Formula & Symmetry & System & Functional & Remark & Result & experiment \\
\hline
ordered CsCl$_{0.25}$I$_{0.75}$ & No. 65 & Rb$_{Cs}$ center (next to 1 Cl and 5 I), site fraction 1/16 & GW (G₀W₀@r²SCAN) & - & calculated widest DOS gap near the Fermi level E$_{F}$ 6.056 eV; calculated HOMO-LUMO energy gap ΔE$_{HL}$ 6.056 eV & - \\
Zn3Ta2O8 & C2/c, monoclinic & substitutional boron impurity at the zinc site (site 2 of 2), 1 of 6 replaced & HSE06 & - & calculated widest DOS gap near the Fermi level E$_{F}$ 3.709 eV; calculated HOMO-LUMO energy gap ΔE$_{HL}$ 1.167 eV; net μ$_{spin}$ per cell 1 μ_B; largest atomic spin magnetic moment 0.391 μ_B & undoped Zn3Ta2O8 (C2/c): band gap = 4.5 eV (powder, UV-Vis diffuse reflectance) \\
YMnAlS4 & Imma & Ga substituting for Al, 1 in 4 & HSE06 & not the ground state & calculated widest DOS gap near the Fermi level E$_{F}$ 0.797 eV; calculated HOMO-LUMO energy gap ΔE$_{HL}$ 0.797 eV; net μ$_{spin}$ per cell 20 μ_B; largest atomic spin magnetic moment 4.583 μ_B & - \\
Li$_{2}$TlBiCl$_{6}$ & No. 148 & Zn$_{Li}$ center, site fraction 1/6 & HSE06 & - & calculated widest DOS gap near the Fermi level E$_{F}$ 2.144 eV; calculated HOMO-LUMO energy gap ΔE$_{HL}$ 1.755 eV; net μ$_{spin}$ per cell 1 μ_B; largest atomic spin magnetic moment 0.468 μ_B & - \\
niobium oxide dibromide & - & Sb$_{Nb}$ center in a sheet, site fraction 1/8 & r²SCAN+SOC & doubtful & calculated widest DOS gap near the Fermi level E$_{F}$ 0.756 eV & - \\
ordered Ba$_{0.25}$Sr$_{0.75}$S & No. 65 & Te$_{S}$ center (next to 1 Ba and 5 Sr), site fraction 1/16 & HSE06 & - & calculated widest DOS gap near the Fermi level E$_{F}$ 3.123 eV; calculated HOMO-LUMO energy gap ΔE$_{HL}$ 3.123 eV & - \\
HfZrSe3Te & C2/m & neutral Zr-on-Hf antisite, 36-atom cell & HSE06+D3(BJ) & - & calculated widest DOS gap near the Fermi level E$_{F}$ 0.379 eV; calculated HOMO-LUMO energy gap ΔE$_{HL}$ 0.379 eV & - \\
Tl$_{3}$CO$_{3}$F & No. 176 & - & HSE06 & - & calculated widest DOS gap near the Fermi level E$_{F}$ 3.585 eV; calculated HOMO-LUMO energy gap ΔE$_{HL}$ 3.585 eV & - \\